Simulation summary

crystal	space group	case	theory	remark	result	expt.
orthorhombic Ta<sub>2</sub>VNbO<sub>10</sub>	Amm2	at 20 GPa	MS2	doubtful	mean electron mass 2.24 m_e	-
CuZnO2	Pmc21	-	AM05	-	net moment 0.23 μB/atom	-
tetragonal GeSc<sub>2</sub>Se<sub>2</sub>Te<sub>2</sub>	I-4m2	+1% biaxial strain in the (001) plane	PET-OMat-S (machine-learned potential)	-	volume 27.0 Å³/atom	-
SnC	P63mc	-	DFT (PBE)	-	mean electron mass 0.07 m_e	-
Mn2IrCu	C2/m	-	DFT (PBE)	doubtful: the average over energy may be far from the value at the Fermi level itself, and can even change the other way	density of states within about 0.4 eV of the Fermi level 1.022 states/eV per atom	-
SnSc<sub>2</sub>Te<sub>4</sub>	-	2D sheet	HSE06 hybrid DFT	-	computed smallest direct gap 1.557 eV	-
trigonal Ba<sub>3</sub>CoSi<sub>2</sub>O<sub>8</sub>	P-3m1	-	PBE+U	-	net moment 0.00 μB/atom	-
2H-tungsten diselenide	-	+1% biaxial strain in the (0001) plane, other dimensions held	GFN1-xTB (tight binding)	-	hole mass (harmonic mean over directions) 0.729 m_e; energy relative to the unstrained cell 2.406 meV/atom; mean in-plane stress, positive in tension 1.989 GPa	WSe2 (monolayer, P63/mmc): hole mass 0.45 m_e (monolayer, temperature dependence of Shubnikov-de Haas oscillation amplitude)
monoclinic Ga<sub>5</sub>AlN<sub>6</sub>	Cm	-	DFT (PBE)	-	mean electron mass 0.20 m_e	-
trigonal CdGePCl	P3m1	on the lattice of CdSnPCl	optB88-vdW	-	computed band gap 0.00 eV	-
monoclinic GaNbO<sub>4</sub> (gallium niobate)	P2<sub>1</sub>/c	-	DFT (PBEsol)	-	hole mass (harmonic mean over directions) 1.500 m_e	-
trigonal HfNb<sub>2</sub>N<sub>3</sub>	P-3m1	-	DFT (PBE)	-	energy of formation -1.23 eV/atom	-
orthorhombic In<sub>3</sub>PAs<sub>2</sub>	Pmm2	-	DFT (PBEsol)	-	bulk modulus 59 GPa	-
MgPb2TeO6	Fm-3m	-	r2SCAN meta-GGA	-	lattice constant a 7.985 Å; density 8.640 g/cm³; mean distance to the nearest neighbour 2.117 Å; shortest distance from Te to its first shell of neighbours 1.921 Å; longest distance from Te to its first shell of neighbours 1.921 Å	a = 7.984 Å (cubic)
β-silicon nitride	-	-	PBE0	-	computed smallest direct gap 6.692 eV	Si3N4 (cubic spinel, Fd-3m): band gap 4.8 eV (powder, soft X-ray absorption and emission spectroscopy)
hexagonal NbCrSe<sub>2</sub>	P-6m2	-1% biaxial strain in the (10-10) plane	RPBE	not the ground state	net moment 1.05 μB/atom	-
TaNbP2	Imm2	-	DFT (PBE)	-	lattice constant a 3.333 Å; lattice constant b 3.348 Å; lattice constant c 11.44 Å; density 8.741 g/cm³; mean distance to the nearest neighbour 2.538 Å; shortest distance from Nb to its first shell of neighbours 2.536 Å	-
rhombohedral AgAlSSe	R3m	-3% biaxial strain in the (0001) plane	r2SCAN+D3(BJ)	-	energy relative to the unstrained cell 9.581 meV/atom; mean in-plane stress, positive in tension -2.273 GPa	-
trigonal ZrSe<sub>2</sub> (zirconium diselenide)	P-3m1	-	SevenNet-l3i5+D3(BJ) (machine-learned potential)	-	bulk modulus 38 GPa	-
CoCu3Al8	C2	-	DFT (PBEsol)	-	mean distance from the Co site to its 10 nearest neighbours 2.475 Å	-
orthorhombic BaTiO<sub>3</sub> (barium titanate)	Amm2	+2.4% biaxial strain in the (001) plane	vdW-DF-cx	-	computed smallest direct gap 2.379 eV	unstrained BaTiO3 (P4mm): smallest direct gap 3.05 eV (298 K, optical absorption)
PbZnCdSn2S5	I4mm	-	PET-OMAD-S (machine-learned potential)	-	energy of formation -0.48 eV/atom	-
tetragonal PbVO<sub>3</sub>	P4mm	spins alternating (001) planes	DFT (PBEsol)	-	largest spin moment on one atom 0.659 μB; energy relative to the ferromagnetic start 19.31 meV per V atom	-
monoclinic MoV<sub>3</sub>O<sub>8</sub>	C2/m	-	HSEsol	-	largest spin moment on one atom 1.692 μB	-